First-principles data

* TaCoNi<sub>2</sub> (space group Amm2): r2SCAN calculated energy gap 0.00 eV
* ZnTe (space group P6<sub>4</sub>22): r2SCAN+rVV10 volume 25.5 Å3/atom; vs experimental value: ZnTe (F-43m): volume 28.22 Å³/atom (diffraction)
* In<sub>2</sub>AsP (space group P-4m2): r2SCAN+rVV10 volume 26.8 Å3/atom
* Ca3Al2P4 (space group C2/c), (100) surface: r2SCAN surface energy 0.77 J/m2
* NbPtGe (space group Pnma): r2SCAN magnetization M 0.00 μB/atom
* Ta2GaC MAX phase (space group P63/mmc): r2SCAN volume 14.2 Å3/atom
* cubic CsK<sub>2</sub>Sb: HSE06 calculated energy gap 1.77 eV; vs experimental value: band gap 1.0 eV
* YV<sub>2</sub>Ga<sub>4</sub> (space group I4/mmm): r2SCAN compression modulus 101 GPa
* MnGaGe (space group P4/nmm): r2SCAN magnetization M 0.00 μB/atom; vs experimental value: saturation moment per atom 0.5533 μB (4.2 K, saturation magnetization)
* thortveitite-type Sc<sub>2</sub>Ge<sub>2</sub>O<sub>7</sub>: r2SCAN shear modulus of elasticity 60.6 GPa, Young's modulus 161 GPa
* ZrTaN<sub>3</sub> (space group Ibca), double counting: following, bands: pbesol, kelvin: 600: PBEsol+DMFT at 600 K, paramagnetic calculated paramagnetic-phase band gap from dynamical mean-field theory 1.8 eV, local magnetic moment at long times in dynamical mean-field theory 0.06 Bohr magnetons, DMFT instantaneous local magnetic moment 1.427 Bohr magnetons
* Zn2InPN4 (space group Pmn21): derived from DFT (r2SCAN) starting DFT (r2SCAN) gap for G0W0 1.89 eV
* SrIr<sub>2</sub>GaSi (space group I4mm): r2SCAN shear modulus of elasticity 73 GPa, Young's modulus 178 GPa
* sulvanite Cu<sub>3</sub>NbTe<sub>4</sub> (space group P-43m): an optimally tuned hybrid (PBE-based, with a spin-orbit correction) calculated E<sub>g</sub>^dir − E<sub>g</sub> (optimally tuned hybrid) 0.60 eV
* In<sub>2</sub>VSe<sub>4</sub> (space group P-3m1): r2SCAN+rVV10 volume 26.5 Å3/atom
* C36 HfZn<sub>2</sub>(10-11) surface: r2SCAN surface energy 1.76 J/m2
* Ta<sub>3</sub>S<sub>2</sub>(001) surface (space group I4/mmm): r2SCAN+rVV10 workfunction 3.89 eV
* Mo2Ni3Ge (space group P63/mmc): r2SCAN shear modulus of elasticity 126 GPa, Young's modulus 323 GPa
* LiBF4 (space group P3121): r2SCAN calculated density 2.13 g/cm3, ΔE vs. competing phases 5 meV atom⁻¹, cohesive energy per atom 5.05 eV atom⁻¹; vs experimental value: density 1.967 g/cm³
* Fe<sub>14</sub>ZnGe (space group Cmmm): r2SCAN calculated density 7.99 g/cm3, ΔE vs. competing phases 23 meV atom⁻¹, cohesive energy per atom 4.43 eV atom⁻¹, density of states at the Fermi energy 0.47 per eV per atom
* Th<sub>3</sub>B<sub>2</sub>C<sub>3</sub> (space group P2/m): PBEsol calculated density 10.13 g/cm3, ΔE vs. competing phases 6 meV atom⁻¹, density of states at the Fermi energy 0.34 per eV per atom; vs experimental value: density 9.94 g/cm³ (from unit cell)
* Y<sub>2</sub>Cl<sub>3</sub>(40-3) surface (space group C2/m): r2SCAN surface energy 0.12 J/m2
* Ba<sub>2</sub>CoO<sub>4</sub> (space group Pnma): r2SCAN ΔE<sub>f</sub> -2.29 eV atom⁻¹
* Hf6Fe5Cu (space group Immm): r2SCAN ΔE<sub>f</sub> -0.12 eV atom⁻¹